How well do first-principles methods describe Mg2FeH6 (Fm-3m)?

Lattice constant a: lab: 6.446 Å (K2PtCl6 type); 6.447 Å (cubic, powder, diffraction) | calculated: DFT (PBEsol) 6.336 Å; HSE06 hybrid DFT 6.332 Å; r2SCAN meta-GGA 6.345 Å; DFT (PBE) 6.399 Å
Bulk modulus: lab: 75.4 GPa (powder, high-pressure synchrotron X-ray diffraction) | calculated: r2SCAN meta-GGA 85 GPa; DFT (PBE) 79 GPa; DFT (PBEsol) 84.6 GPa; PET-OMAD-S (machine-learned potential) 77.46 GPa
Density: lab: 2.74 g/cm³; 2.72 g/cm³ | calculated: HSE06 hybrid DFT 2.892 g/cm³; DFT (PBEsol) 2.885 g/cm³; r2SCAN meta-GGA 2.85 g/cm³; DFT (PBE) 2.8 g/cm³; HSEsol 2.93 g/cm³
Thermal expansion at 300 K: lab: 19.5 10⁻⁶/K (powder, 295 K, high-temperature X-ray diffraction) | calculated: PET-OMAD-S (machine-learned potential) 26.91 10⁻⁶/K; DFT (PBEsol) 17.71 10⁻⁶/K
Formation energy: lab: -232 kJ/mol, or -0.267 eV per atom (formation enthalpy, from the van 't Hoff equation); -232.2 kJ/mol, or -0.2674 eV/atom (formation enthalpy); -247.2 kJ/mol, or -0.2847 eV/atom (formation enthalpy) | calculated: RPA@r²SCAN -0.284 eV/atom; SCAN -0.367 eV/atom; r2SCAN meta-GGA -0.32 eV/atom; HSE06 hybrid DFT -0.276 eV/atom; DFT-LDA -0.499 eV/atom; HSEsol -0.357 eV/atom; DFT (PBEsol) -0.382 eV/atom; DFT (PBE) -0.295 eV/atom; PET-OMat-S (machine-learned potential) -0.31 eV/atom; MACE-MPA-0 (machine-learned potential) -0.365 eV/atom; SevenNet-0 (machine-learned potential) -0.338 eV/atom; the RPA on formation and cohesion (on PBE's orbitals) -0.28 eV/atom
Highest zone-center phonon (calculated without LO-TO splitting): lab: 1873 cm⁻¹ (Raman and inelastic neutron scattering) | calculated: DFT (PBE) 1915 cm⁻¹; DFT (PBEsol) 1924 cm⁻¹; MACE-MPA-0 (machine-learned potential) 1912 cm⁻¹; BLYP 1936 cm⁻¹; PET-OMAD-S (machine-learned potential) 1954 cm⁻¹; r2SCAN meta-GGA 1984 cm⁻¹
Volume: lab: 7.38 Å³/atom (diffraction) | calculated: HSE06 hybrid DFT 7.051 Å³/atom; DFT-LDA 6.849 Å³/atom; PET-OMAD-S (machine-learned potential) 7.066 Å³/atom; WC 7.123 Å³/atom; PET-OMat-S (machine-learned potential) 7.285 Å³/atom; MACE-MPA-0 (machine-learned potential) 7.203 Å³/atom; BLYP 7.51 Å³/atom; SevenNet-0 (machine-learned potential) 7.285 Å³/atom; DFT (PBE) 7.29 Å³/atom; SCAN 7.028 Å³/atom; HSEsol 6.95 Å³/atom; DFT (PBEsol) 7.066 Å³/atom; r2SCAN meta-GGA 7.14 Å³/atom